Task: estimate the SevenNet-l3i5 (machine-learned potential) result for Pb2CuO2F2 in I4/mmm (remark: without LO-TO splitting).
Answer: highest Γ-point phonon frequency 562 1/cm

Q: What does PBEsol give for Ca₂Rh₃Pt₂B₄ in Fmmm (remark: without LO-TO splitting)?
A: The highest Γ-point phonon frequency is 708 1/cm.

Q: What does r2SCAN give for LuYO₃ in P2₁/m (with the lattice vectors of LaYO₃) (remark: without LO-TO splitting)?
A: The highest Γ-point phonon frequency is 550 1/cm.

Task: estimate the LDA result for Sr₂Sc in I4/mmm (remark: without LO-TO splitting).
Answer: highest Γ-point phonon frequency 159 1/cm

Q: What does EAM (force field) give for NiAu8 in I4/mmm (remark: without LO-TO splitting)?
A: The highest Γ-point phonon frequency is 142 1/cm.

Task: estimate the r2SCAN result for Rb₂KTlCl₄ in P2/m (remark: without LO-TO splitting).
Answer: highest Γ-point phonon frequency 153 1/cm

Task: estimate the MACE-MPA-0 (machine-learned potential) result for LaYGaSn in Amm2 (remark: without LO-TO splitting).
Answer: highest Γ-point phonon frequency 153 1/cm

Task: estimate the MACE-MPA-0 (machine-learned potential) result for MgCdInBi in Pmmm (remark: doubtful: it relaxed to a cell whose proportions differ from the given one's by over 8%; without LO-TO splitting).
Answer: highest Γ-point phonon frequency 153 1/cm

Task: estimate the LDA result for 3R graphite (C) (remark: without LO-TO splitting).
Answer: highest Γ-point phonon frequency 1592 1/cm
When C (diamond, Fd-3m) is measured, the highest zone-centre phonon is 1332 cm⁻¹ (single crystal, Raman).

Task: estimate the PBEsol result for K2BaTa2O7 in I4/mmm (at 16 GPa) (remark: without LO-TO splitting).
Answer: highest Γ-point phonon frequency 871 1/cm

Task: estimate the PBEsol result for Ga₂SSe₂ in Imm2 (remark: without LO-TO splitting).
Answer: highest Γ-point phonon frequency 374 1/cm

Task: estimate the LDA result for Nb₂RuCu in Fm3̄m (remark: without LO-TO splitting).
Answer: highest Γ-point phonon frequency 170 1/cm

Task: estimate the PBEsol result for FeCu₄S₄ in I4̄2m (uniaxial [001] strain of +2%) (remark: without LO-TO splitting).
Answer: highest Γ-point phonon frequency 369 1/cm

Task: estimate the PBEsol result for V₄Ni in C2/m (biaxially strained by +3% in the (001) plane, cell otherwise fixed) (remark: without LO-TO splitting).
Answer: highest Γ-point phonon frequency 269 1/cm

Task: estimate the r2SCAN result for wurtzite CdSe (+1% (101̄0) biaxial strain) (remark: without LO-TO splitting).
Answer: highest Γ-point phonon frequency 180 1/cm

Q: What does PBEsol give for W₃NbC₄ in Cmm2 (remark: without LO-TO splitting)?
A: The highest Γ-point phonon frequency is 674 1/cm.

Task: estimate the EAM (force field) result for TiMo₂Al in F4̄3m (remark: without LO-TO splitting).
Answer: highest Γ-point phonon frequency 272 1/cm

Task: estimate the HSE06 result for BaLa2Pt in R3m (remark: without LO-TO splitting).
Answer: highest Γ-point phonon frequency 127 1/cm

Task: estimate the r2SCAN result for As2O3 in P31c (at 7.5 GPa) (remark: without LO-TO splitting).
Answer: highest Γ-point phonon frequency 764 1/cm
In the lab, As2O3 (P21/c) at ambient pressure shows a highest zone-centre phonon of 814 cm⁻¹ (Raman).

Q: What does r2SCAN give for BeAl2Te3Se in P1 (-1.5% uniaxial strain along [100]) (remark: without LO-TO splitting)?
A: The highest Γ-point phonon frequency is 460 1/cm.

Q: What does PET-OMAD-S (machine-learned potential) give for Ga5P2As2Sb in I-4m2 (remark: without LO-TO splitting)?
A: The highest Γ-point phonon frequency is 341 1/cm.

Task: estimate the SevenNet-l3i5 (machine-learned potential) result for YMnSi in P4/nmm (remark: without LO-TO splitting).
Answer: highest Γ-point phonon frequency 356 1/cm

Q: What does r2SCAN give for Mg4GeSe5 in I4/m (+1% biaxial strain in the (001) plane) (remark: without LO-TO splitting)?
A: The highest Γ-point phonon frequency is 220 1/cm.

Q: What does HSE06 give for Zn₂SiO₄ phase III (under +4.5% shear between [001] and [010]) (remark: without LO-TO splitting)?
A: The highest Γ-point phonon frequency is 1035 1/cm.